First-principles data

Crystal & Space group & Case & Functional & Remark & Result & lab value \\
\hline
Cu$_{3}$Te$_{3}$Y & No. 148 & - & r²SCAN & - & volume 23.9 Å^3/atom & - \\
MnO$_{20}$Ru$_{4}$Sr$_{10}$ & No. 139 & - & r²SCAN & the magnetic order is undecided & total magnetic moment per atom 0.00 Bohr magnetons per atom & - \\
orthorhombic LVOP & - & - & r²SCAN+U & - & volume 10.5 Å^3/atom & - \\
In3GaP4 & P-43m & - & r²SCAN & - & shear modulus μ 38 GPa; elastic modulus (E) 98 GPa & - \\
Cr$_{2}$MnNiO$_{12}$Y$_{4}$ & No. 2 & - & HSE & - & calculated electronic band gap 2.64 eV & - \\
Al$_{4}$CeRhSi$_{2}$ & No. 123 & - & r²SCAN & - & crystallographic density D$_{x}$ 4.74 g/cm^3; energy relative to competing phases -51 meV atom⁻¹; E$_{coh}$ 4.81 eV/atom; density of states at the Fermi level 0.31 per eV per atom & - \\
ilmenite-type magnesium metastannate & - & wavelength: 213, thickness: 1200, diameter: 40, bias: 3, gap: G0W0, bands: semilocal & AMSET (on r²SCAN's bands) & - & photodiode electron mobility μ$_{n}$ 226.8 cm2/V·s; photodiode hole mobility μ$_{h}$ 8.8 cm2/V·s & - \\
iron arsenide sulfide & No. 14 & - & G₀W₀@r²SCAN & - & calculated direct–fundamental quasiparticle gap difference (G₀W₀, electron–hole interaction neglected) 0.11 eV & - \\
Sc$_{2}$SnTe$_{4}$ & No. 166 & (0001) surface plane & r²SCAN+rVV10 & - & ionization energy 5.38 eV & - \\
Ca2PtN2 & Immm & (011) surface & r²SCAN & - & surface energy σ 0.90 J m⁻² & - \\
minrecordite C$_{2}$CaO$_{6}$Zn & - & - & r²SCAN & - & a-axis lattice thermal conductivity at 300 K (r2SCAN, phonon BTE) 4.52 W/(m K); lattice thermal conductivity along the b axis at 300 K (BTE, r2SCAN) 4.52 W/(m K); κ$_{ph}$ ∥ c (300 K, BTE, r2SCAN) 3.87 W/(m K); phonon MFP at 50% of cumulative κ$_{L}$ at 300 K from the Boltzmann transport equation with r2SCAN 14.6 nm; lattice contribution to the thermal conductivity at 300 K (directional average, single isotope per element, r2SCAN + BTE) 4.33 W/(m K); 4-phonon to total scattering rate ratio for heat-carrying modes (phonon BTE, r2SCAN, 300 K) 11.6 % & - \\
AlMnNi & No. 194 & - & r²SCAN & - & B$_{0}$ 136 GPa & - \\
Sb$_{3}$Te$_{2}$ & No. 166 & - & r²SCAN+rVV10 & - & plasma frequency along the a axis 5.22 eV; b-axis plasma frequency 5.22 eV; plasma energy along the c direction 4.59 eV; free-carrier plasma frequency along the direction where it is highest 5.22 eV & - \\
AlAsGa$_{2}$Te$_{3}$ & No. 8 & - & r²SCAN & - & shear modulus μ 26 GPa; elastic modulus (E) 64 GPa & - \\
Co$_{2}$Mg$_{3}$Tb$_{2}$ & No. 65 & - & r²SCAN & - & shear modulus μ 28 GPa; elastic modulus (E) 72 GPa & - \\
Zn5Se4S & R3m & - & derived from AMSET without the carriers' screening of phonons (r²SCAN's bands fitted to HSE06's, with spin-orbit coupling), and from the phonons' Boltzmann equation (r²SCAN) & - & maximum p-type thermoelectric figure of merit at 900 K (κ$_{L}$ scaled from 300 K) 0.159 & - \\
Li2ZrN2 & P-3m1 & - & HSE & - & total magnetic moment per atom 0.00 Bohr magnetons per atom & - \\
Mg$_{3}$O$_{4}$Zn & No. 8 & - & r²SCAN+rVV10 & without LO-TO splitting & top zone-centre optical mode 559 cm-1 & - \\
Sc2TeSe2 & Immm & temperature: 300, mass of: Se, mass: 32.1 & Boltzmann equation in r²SCAN+rVV10, with Se's mass set to 32.1 & - & wave-like tunneling fraction of the lattice thermal conductivity at 300 K from the Boltzmann transport equation in r2SCAN with the mass of one element altered 2.08 %; relative weight of four-phonon processes in the scattering of heat-conducting phonons at 300 K after changing the mass of one atomic species (r2SCAN Boltzmann transport) 15.9 %; Λ$_{50}$ at 300 K (phonon BTE, r2SCAN, mass of one element changed) 37.7 nm; κ$_{L}$ along a at 300 K (BTE, r2SCAN, one element's mass modified) 7.78 W/(m K); b-axis lattice thermal conductivity at 300 K (BTE, r2SCAN) with the atomic mass of one element changed 8.33 W/(m K); κ$_{L}$ along c at 300 K (r2SCAN BTE, mass of one atomic species changed) 5.41 W/(m K) & - \\
A15 SbV$_{3}$ & - & - & r²SCAN & - & E$_{form}$ -0.27 eV/atom & - \\
CaNb$_{2}$O$_{4}$ & No. 57 & - & PBE0 & - & volume 12.4 Å^3/atom & volume 12.55 Å³/atom (diffraction) \\
Hf$_{2}$Se$_{3}$ & No. 9 & - & GGA-PBEsol & - & electrical resistivity of a square nanowire 8 nm wide at 300 K 82.9 uOhm cm & - \\
SmThN2 & R-3m & (10-14) surface & r²SCAN+rVV10 & - & surface energy σ 1.33 J m⁻² & - \\
MnNiO$_{6}$Tb$_{2}$ & No. 14 & - & r²SCAN+U, quasi-harmonic to first order & - & orientation-averaged CLTE at 300 K calculated with r²SCAN+U 7.5 ppm/°C; r²SCAN+U average coefficient of linear thermal expansion between 300 and 1000 K 8.92 ppm/°C; mean Grüneisen coefficient at 300 K using Hubbard-corrected r2SCAN 1.46; r2SCAN+U thermal pressure coefficient at 300 K 4.28 MPa/K & - \\